DFT results

GGA-PBE predicts that YZr2Ni3Al3 [Cm] has an atomic volume of 16.8 Å³ per atom. MACE-MPA-0 (machine-learned potential) gives Pd$_{3}$Pt$_{3}$Fe$_{2}$ [P4mm] a minimum optical phonon frequency ω$_{min}$ at the Γ point (imaginary modes negative) of 89.58 cm^-1. r²SCAN predicts that In$_{2}$Ca$_{2}$O$_{5}$ [Ima2] (remark: doubtful) has an orientationally averaged effective hole mass (harmonic average) of 0.869 m_e. GGA-PBEsol gives InScYN$_{3}$ [Imm2] a longest N–neighbour distance in the first coordination sphere of 2.430 angstrom. PBE+D3(BJ) gives Ti$_{4}$HfSe$_{10}$ [P$\bar{3}$m1] (-0.8% isotropic strain within the (0001) plane) (remark: doubtful: the average over energy may be far from the value at the Fermi level itself, and can even change the other way) a mean density of states in a window of roughly ±0.4 eV centred on E$_{F}$ of 0.299 states/eV per atom. optB88-vdW predicts that Al2PSb [P4/mmm] has a calculated bandgap energy of 0.00 eV. When unstrained VCsBr3 (CsNiCl3 type, P63/mmc) is measured, the ordered moment is 1.8 μB (for V, extrapolated to 0 K, neutron diffraction). r²SCAN predicts that VCsBr$_{3}$ [P6$_{3}$/mmc] (+4.5% biaxial strain parallel to (10$\bar{1}$0), zero out-of-plane strain) (remark: not the ground state) has a largest on-site spin moment of 2.601 μB, a strain energy per atom of 14.75 meV atom⁻¹ and an average in-plane stress (σ$_{xx}$ + σ$_{yy}$)/2 (tensile > 0) of 1.426 GPa. Experimentally, unstrained HgS (P3221) has a band gap of 2.0 eV. HSE06@PBE gives cinnabar (HgS) [P3221] (-2.25% biaxial strain in the (10-10) plane) a calculated bandgap energy of 1.80 eV. As measured, Sc2O3 (Ia-3) has a static permittivity of 14.5. GGA-PBE gives Sc$_{2}$O$_{3}$ [R$\bar{3}$c] a low-frequency dielectric constant of 22.0. PET-OMat-S (machine-learned potential) predicts that SnCu$_{4}$SiO$_{8}$ [P2/m] has an atomic volume of 10.5 Å³ per atom. revPBE gives a sheet of Bi2As2SeS3Te2 (remark: doubtful) a VBM depth below vacuum of 5.66 eV. GGA-PBE gives NbTaLi$_{2}$O$_{6}$ [R$\bar{3}$] an orientationally averaged effective hole mass (harmonic average) of 1.843 m_e. GGA-PBE predicts that Mo$_{3}$TiN$_{2}$ [Imm2] (+2% isotropic strain within the (001) plane) has an atomic volume of 12.3 Å³ per atom. GGA-PBEsol gives an ultrathin sheet of PbMgO$_{2}$ (under an in-plane biaxial strain of -1.5%) an average distance from each atom to its closest neighbor of 2.061 angstrom, a height difference Δz between the highest and lowest atoms of 1.597 angstrom, a shortest O–X distance (X in the first shell) of 1.982 angstrom and a longest O–neighbour distance in the first coordination sphere of 1.982 angstrom. GGA-PBEsol predicts that In$_{3}$GaO$_{6}$ [Pm] (+3% strain along [100], no Poisson relaxation) has a calculated lowest direct bandgap of 0.857 eV. MS2 gives Ga$_{4}$ZnCdO$_{8}$ [F$\bar{4}$3m] (remark: doubtful) an orientationally averaged effective hole mass (harmonic average) of 2.148 m_e. PET-OMat-S (machine-learned potential) predicts that IrCoSi4 [P4/mmm] (remark: without LO-TO splitting) has a highest optical phonon frequency at Γ of 375 cm^-1. GGA-PBE predicts that a sheet of CuO has a mean density of states in a window of roughly ±0.2 eV centred on E$_{F}$ of 0.580 states/eV per atom. PBEsol0 gives Ti$_{2}$Cd$_{2}$P$_{3}$Cl$_{3}$ [C2/m] (under an applied pressure of 4.5 GPa) a calculated bandgap energy of 1.25 eV. LDA predicts that MoAs [P63/mmc] has an atomic volume of 15.6 Å³ per atom. r²SCAN predicts that Ga$_{4}$N$_{2}$PAs [I$\bar{4}$2m] has an atomic volume of 16.0 Å³ per atom. LDA gives Sr3Zr3In2C2 [P-4m2] an E$_{form}$ of -0.15 eV per atom. In the lab, InSb (F-43m) shows a shear modulus of 23 GPa (isotropic average). In the lab, InSb (zincblende, F-43m) shows a Young's modulus of 61.9 GPa (isotropic polycrystal average). GGA-PBEsol gives wurtzite InSb an isotropic shear modulus μ (Hill approximation) of 19.97 GPa, a Young's modulus E in the Hill approximation of 51.82 GPa, a C$_{11}$ of 71.57 GPa, a C$_{12}$ of 31.54 GPa, a C$_{13}$ of 23.54 GPa and a C$_{33}$ of 83.57 GPa. AM05 predicts that Zr$_{3}$N$_{2}$O$_{3}$ [Cmc2$_{1}$] (remark: doubtful) has an orientationally averaged effective hole mass (harmonic average) of 1.756 m_e. LDA predicts that AlGa$_{2}$AsSb$_{2}$ [Imm2] has a calculated bandgap energy of 0.27 eV. r2SCAN+rVV10 gives Sn$_{2}$MoS$_{3}$Se$_{3}$ [Cm] a density of 5.185 g/cm^3, an average distance from each atom to its closest neighbor of 2.519 angstrom, a lattice parameter a of 19.80 angstrom, a cell length b of 3.613 angstrom, a c-axis length of 5.971 angstrom and a β (conventional cell) of 92.13 °. LDA gives Zn$_{3}$HgSe$_{2}$Te$_{2}$ [Pm] (remark: doubtful: it includes the strain energy of another functional's geometry) an E$_{form}$ of -0.41 eV per atom. GGA-PBE predicts that hcp Re [P6$_{3}$/mmc] (+3% biaxial strain parallel to (11$\bar{2}$0), zero out-of-plane strain) has a minimum optical phonon frequency ω$_{min}$ at the Γ point (imaginary modes negative) of -65.52 cm^-1. GGA-PBE predicts that Ga$_{2}$Pt$_{2}$TiSr [Imm2] has an E$_{form}$ of -0.64 eV per atom. r²SCAN gives MoW [Cmmm] (-1% isotropic strain within the (100) plane) (remark: doubtful: it includes the strain energy of another functional's geometry) a strain energy per atom of 13.17 meV atom⁻¹. Measurements on Sb2Te3 (rhombohedral, R-3m) at ambient pressure find a highest zone-centre phonon of 165 cm⁻¹ (Raman spectroscopy). PBE+D3(BJ) gives Sb$_{2}$Te$_{3}$ [R$\bar{3}$m] (under an applied pressure of 8 GPa) (remark: without LO-TO splitting) a highest optical phonon frequency at Γ of 191 cm^-1. PBE+U predicts that CrIr$_{2}$Ba$_{3}$O$_{9}$ [P6$_{3}$/mmc] has an atomic volume of 13.8 Å³ per atom.